[r²SCAN] intermetallic LaCu2Sn3 [P6/mmm, #191], cell parameters taken from LaCu2Ga3 (remark: without LO-TO splitting): highest optical phonon frequency at Γ = 351 cm-1
[TM] intermetallic Ti8In [I4/mmm, #139]: average volume per atom = 17.5 Å3/atom
[EAM (force field)] intermetallic TaCuAl [Imma, #74] (remark: doubtful: it relaxed to a cell whose proportions differ from the given one's by over 8%): lowest zone-center optical phonon frequency (negative if imaginary) = -51.36 cm-1
[PBEsol] sodium silver selenide (NaAgSe) [Cmme, #67] (remark: doubtful): cell length b = 8.170 Å
[DD-RSH-CAM] PS [C2/c], at 1 GPa: calculated band gap = 3.29 eV
[PBEsol] intermetallic Ni3PdCd8 [Pm-3m, #221] (remark: doubtful): near-Fermi-level density of states (DOS, window half-width ≈ 0.4 eV) = 0.450 states/eV per atom
[M06-SX] alpha-quartz silicon(IV) oxide, external pressure of 1.5 GPa: calculated minimum direct energy gap = 8.710 eV [experiment: SiO2 (P42/mnm) at ambient pressure: optical gap = 8.75 eV (single crystal, 290 K, optical absorption threshold)]
[HSE06] intermetallic Zr2MoAu [Fm-3m, #225], (001)-plane biaxial strain: +3% (remark: without LO-TO splitting): highest optical phonon frequency at Γ = 206 cm-1
[PET-OMAD-S (machine-learned potential)] LaAuPb [P63mc]: formation energy from the elements = -0.74 eV atom⁻¹
[PET-OMAD-S (machine-learned potential)] lithium potassium palladium hydride (LiKPdH2) [I4mm, #107] (remark: without LO-TO splitting): highest optical phonon frequency at Γ = 1849 cm-1
[r²SCAN] palladium silver oxide (PdAgO2) [Pmmm, #47]: lowest zone-center optical phonon frequency (negative if imaginary) = 112.8 cm-1
[r²SCAN] ilmenite-type magnesium metastannate [R-3, #148]: mean electronic dielectric constant ε∞ = 3.566, n∞ (orientational average) = 1.889, birefringence Δn (ne − no) = -0.089